Simulation summary

tetragonal CaSiB3 in I41/amd
functional: r²SCAN
ρ: 2.59 g/cm³
formation energy ΔEcp relative to the most competing phases: 18 meV atom⁻¹
crystal binding energy relative to isolated atoms: 5.51 eV/atom
N(EF): 0.14 per eV per atom

monoclinic BiCu2I5 in Cm
functional: r²SCAN+rVV10
theoretical band gap Eg: 1.02 eV

TlSbO2 in C2/c
functional: r²SCAN+rVV10
bulk modulus B0: 28 GPa

orthorhombic Mg(OH)2 in Cmc21
functional: rev-vdW-DF2
volume: 7.9 A^3/atom
experiment: Mg(OH)2 (P-3m1): volume = 8.20 Å³/atom (diffraction)

hexagonal ScBC in P63/mmc
functional: r²SCAN+rVV10
theoretical band gap Eg: 0.00 eV

Na2Cd3Mo3F18 in C2
functional: r²SCAN+U
remark: the magnetic order is undecided
largest atomic magnetic moment: 1.72 μB
net magnetization: 0.00 T
energy change from FM to the most stable non-FM ordering: 0.0 meV per magnetic atom

LiClO4 in R-3
functional: r²SCAN+rVV10
volume: 14.0 A^3/atom
experiment: LiClO4 (Pnma): volume = 11.91 Å³/atom (173 K, diffraction)

tetragonal SrBeSiO4 in I-4
functional: r²SCAN
ΔEf: -3.18 eV/atom

triclinic SnWO3 in P-1
functional: r²SCAN+rVV10
volume: 15.1 A^3/atom

monoclinic Rb4Ni3F12 in P2/m
functional: r²SCAN+U
ΔEf: -2.50 eV/atom

rhombohedral MgFe2O4 in R3m
functional: r²SCAN+U
magnetic moment per atom: 0.71 μB/atom
experiment: MgFe2O4 (spinel, Fd-3m): saturation moment per atom = 0.157 μB

beta-SrHfS3
functional: r²SCAN
volume: 23.3 A^3/atom

trigonal IrTeBr in P-3m1
functional: r²SCAN+rVV10
theoretical band gap Eg: 1.07 eV

full-Heusler YPd2Pb
functional: GGA-PBE
volume: 20.6 A^3/atom
experiment: volume = 19.46 Å³/atom (diffraction)

cubic TaFeCoSi in F-43m
functional: r²SCAN
ρ: 10.87 g/cm³
formation energy ΔEcp relative to the most competing phases: 146 meV atom⁻¹
crystal binding energy relative to isolated atoms: 5.87 eV/atom
N(EF): 0.19 per eV per atom

triclinic La4Co3TiO12 in P-1
functional: r²SCAN+U
volume: 11.9 A^3/atom